Calculations on RuY$_{2}$Si (P4/mmm) (at the lattice parameters of Y$_{2}$RuAl) with LDA yield a density of states within about 0.2 eV of the Fermi level of 0.477 states/eV per atom and a mean Fermi velocity of 5.408 10⁵ m/s. Calculations on Co$_{3}$Mn (Pm$\bar{3}$m) with LDA+SOC yield a density of states within about 0.2 eV of the Fermi level of 2.279 states/eV per atom, a largest spin moment on one atom of 1.915 μB and a largest orbital moment on one atom, in size of 0.038 μB. Experiment gives Co0.75Mn0.25 (alloy, Fm-3m) an ordered moment of 0.6 μB (for Co, average moment). Calculations on Ge$_{3}$S$_{2}$Se$_{4}$ (P3m1) with LDA yield a density of states within about 0.2 eV of the Fermi level of 0.237 states/eV per atom. With PBEsol, we obtain for Hf$_{4}$C$_{2}$SbP (P$\bar{6}$m2) a density of states within about 0.2 eV of the Fermi level of 0.433 states/eV per atom, a shear modulus (Hill average) of 92.60 GPa, a Young's modulus (Hill average) of 235.2 GPa, an elastic constant C11 of 254.0 GPa, an elastic constant C12 of 122.2 GPa and an elastic constant C13 of 118.0 GPa. Calculations on Pt2CuAl (P4/mmm) with HSE06 yield a density of states within about 0.2 eV of the Fermi level of 0.162 states/eV per atom and a mean Fermi velocity of 8.043 10⁵ m/s. With PBEsol, we obtain for Cd$_{2}$Au$_{2}$YMg (P$\bar{3}$m1) a density of states within about 0.2 eV of the Fermi level of 0.487 states/eV per atom. Calculations on CuCoRhTa (F$\bar{4}$3m) with WC yield a density of states within about 0.2 eV of the Fermi level of 0.301 states/eV per atom and a mean Fermi velocity of 4.114 10⁵ m/s. With r²SCAN, we obtain for CrB-type NbB ((001) in-plane biaxial strain of +1.6%, no out-of-plane cell relaxation) a density of states within about 0.2 eV of the Fermi level of 0.238 states/eV per atom, a mean Fermi velocity of 5.980 10⁵ m/s, an energy relative to the unstrained cell of 11.52 meV/atom and a mean in-plane stress, positive in tension of 9.691 GPa. With rVV10, we obtain for GeSe2 (R-3m) (on the lattice of PtSe2) a density of states within about 0.2 eV of the Fermi level of 0.526 states/eV per atom and a mean Fermi velocity of 4.635 10⁵ m/s. With optB88-vdW, we obtain for Ga$_{2}$Ag$_{3}$Ca (Cmmm) ((001) in-plane biaxial strain of +2%, no out-of-plane cell relaxation) a density of states within about 0.2 eV of the Fermi level of 0.370 states/eV per atom. With PBEsol, we obtain for AlNiCo$_{2}$ (P4/mmm) a density of states within about 0.2 eV of the Fermi level of 1.227 states/eV per atom, a mean Fermi velocity of 1.833 10⁵ m/s, a spin polarisation near the Fermi level of -72.71 % and a largest spin moment on one atom of 1.328 μB. With r²SCAN, we obtain for ZrMg (P$\bar{3}$m1) a density of states within about 0.2 eV of the Fermi level of 0.630 states/eV per atom, a Drude plasma energy (mean over directions) of 3.490 eV, a Drude plasma energy (in the basal plane) of 3.705 eV, a Drude plasma energy (along c) of 3.012 eV, a resistivity times mean free path, ρλ (mean over directions) of 20.05 10⁻¹⁶ Ω m² and a resistivity times mean free path, ρλ (in the basal plane) of 17.16 10⁻¹⁶ Ω m².